First-principles data

## hexagonal boron nitride, at 1.5 GPa
GFN1-xTB (tight binding) results
volume: 8.5 Å³/atom
experiment: BN (P63/mmc) at ambient pressure: volume 9.04 Å³/atom (diffraction)

## triclinic YInGeSiO7 (No. 1), -1% biaxial strain in the (001) plane
DFT (PBE) results
volume: 13.2 Å³/atom

## tetragonal Zr2AuCuSi4 (No. 115)
PET-MAD-S 1.6 (machine-learned potential) results
volume: 16.3 Å³/atom

## trigonal Ag2CeAs2 (No. 164), -1% biaxial strain in the (10-10) plane
DFT (PBE) results
volume: 22.1 Å³/atom

## rhombohedral Fe5Co4Ni (No. 166)
EAM (force field) results
volume: 11.4 Å³/atom

## Cs2AuInCl6 (Pmn21), at 4 GPa
PET-OMat-S (machine-learned potential) results
volume: 27.1 Å³/atom

## PtNiSi2 (P21)
DFT (PBE) results
volume: 13.9 Å³/atom

## příbramite (copper antimony diselenide)
MACE-MPA-0 (machine-learned potential) results
volume: 24.5 Å³/atom

## AlGaP2 (P3m1)
PW91 results
volume: 21.2 Å³/atom

## trigonal W3ReS4Se4 (No. 156), +2% biaxial strain in the (0001) plane
rev-vdW-DF2 results
volume: 19.8 Å³/atom

## orthorhombic SrTiO2Se (No. 25), at 5 GPa
PET-OMat-S (machine-learned potential) results
volume: 17.0 Å³/atom

## orthorhombic In2Ga2PAs2Sb (No. 25), -1.6% uniaxial strain along [001]
PET-OMat-S (machine-learned potential) results
volume: 27.2 Å³/atom

## orthorhombic Hf3ZrTiN5 (No. 44)
r2SCAN meta-GGA results
volume: 11.3 Å³/atom

## hexagonal ThAu2 (No. 191), at 3 GPa
MACE-MPA-0 (machine-learned potential) results
volume: 22.4 Å³/atom
experiment: ThAu2 (P6/mmm) at ambient pressure: volume 22.06 Å³/atom (diffraction)

## monoclinic Pd3HgCd3Sn (No. 6), -2% biaxial strain in the (100) plane
SevenNet-l3i5 (machine-learned potential) results
volume: 18.7 Å³/atom

## orthorhombic HfMgZn4 (No. 51), +1.5% biaxial strain in the (001) plane
DFT (PBE) results
volume: 16.9 Å³/atom